Computed values

Compound  Space group  Method  V/N [A^3/atom]  measured
Tl2Cu2Hf3Se8  #12  r2SCAN+rVV10  24.0  -
HfTa2Fe9  #166  r²SCAN  13.4  -
C2H6O2S  #63  r2SCAN+rVV10  8.9  volume = 9.22 Å³/atom (4 K, diffraction)
HfCo2Cu  #123  r²SCAN  12.8  -
Rb2U3NpO12  #166  r²SCAN  19.1  -
Sc2MgRh  #71  r²SCAN  19.9  -
La8SiSe4S3  #166  r2SCAN+rVV10  27.4  -
RbKNiH6  #156  r2SCAN+rVV10  13.6  -
NH4CuPO4·H2O  #31  r2SCAN+rVV10  8.3  volume = 8.38 Å³/atom (diffraction)
LaY3Se4  #194  r2SCAN+rVV10  24.8  -
Pt3Sb  Cmmm  r²SCAN  17.0  -
HgScF5  #71  r2SCAN+rVV10  16.0  -
Cu2AuAl  #59  r²SCAN  13.6  -
Ga2PaCl8  #12  r2SCAN+rVV10  27.7  -
ZrRuIr2  #123  r²SCAN  15.4  -
Hf4InC2P  #187  r²SCAN  16.4  -
V14FeRu  P4/mmm  r²SCAN  13.0  -
Sc2IrCuIn4  #38  r²SCAN  20.0  -
Zr2Co  #12  r²SCAN  18.7  Zr2Co (I4/mcm): volume = 18.62 Å³/atom (diffraction)
Ca3Pd6Sn2  #229  r²SCAN  21.0  -
ordered Ga0.75Al0.25  #44  r²SCAN  17.3  -
Sc3MgAg4  #123  r²SCAN  19.5  -
Rb7EuFe6O2(PO4)8  #2  r2SCAN+U  14.8  -
Rb2LiNd(BO3)2  Pbcm  r²SCAN  14.6  volume = 14.55 Å³/atom (296 K, diffraction)